crystal	space group	system	observed	method	remark	result
orthorhombic Cd$_{2}$Zn$_{2}$S$_{3}$Se	#42	neutral native S interstitial (S$_{\mathrm{i}}$), 32-atom cell	-	r²SCAN	-	theoretical width of the largest electronic gap close to E$_{F}$ 1.527 eV; theoretical HOMO-LUMO gap 1.527 eV
monoclinic ordered Ta$_{1.5}$Nb$_{0.5}$O$_{5}$	#8	O-site N (NO) (site 8 of 8), 10% N	-	HSE06	-	theoretical width of the largest electronic gap close to E$_{F}$ 2.612 eV; theoretical HOMO-LUMO gap 2.612 eV; net magnetic moment of the simulation cell (spin only) 1 μB; maximum spin magnetic moment on a single atom 0.603 μB
cubic Ra$_{2}$LaOsO$_{6}$	#225	-	-	r²SCAN	not the ground state	theoretical width of the largest electronic gap close to E$_{F}$ 0.718 eV; theoretical HOMO-LUMO gap 0.718 eV
ZnN6	P1	Al substituting for Zn, 1 in 4	-	r²SCAN	doubtful: the cells may differ in a second way, such as a distortion that only some of them made, so their differences needn't come from the stated change	theoretical width of the largest electronic gap close to E$_{F}$ 2.466 eV; theoretical HOMO-LUMO gap 0.000 eV
monoclinic CaGa$_{4}$O$_{7}$	#15	O-site Br (BrO) (site 3 of 4), 1 in 14	-	WC	-	theoretical width of the largest electronic gap close to E$_{F}$ 2.413 eV; theoretical HOMO-LUMO gap 0.000 eV
InGa4BP6	P1	Cd substituting for Ga (site 1 of 4), 1 in 8	-	HSE06	-	theoretical width of the largest electronic gap close to E$_{F}$ 0.974 eV; theoretical HOMO-LUMO gap 0.000 eV
orthorhombic Sr$_{2}$SnO$_{4}$ (distrontium stannate)	#55	neutral native Sr interstitial (Sr$_{\mathrm{i}}$), 28-atom cell	undoped Sr2SnO4 (Cmce): optical gap 4.6 eV (roughly, at an unstated temperature, by optical absorption)	HSE06	doubtful	theoretical width of the largest electronic gap close to E$_{F}$ 0.984 eV
AgAuCl$_{4}$ (silver tetrachloroaurate)	-	free-standing 2D crystal	-	HSE06	-	theoretical width of the largest electronic gap close to E$_{F}$ 2.168 eV; theoretical HOMO-LUMO gap 2.168 eV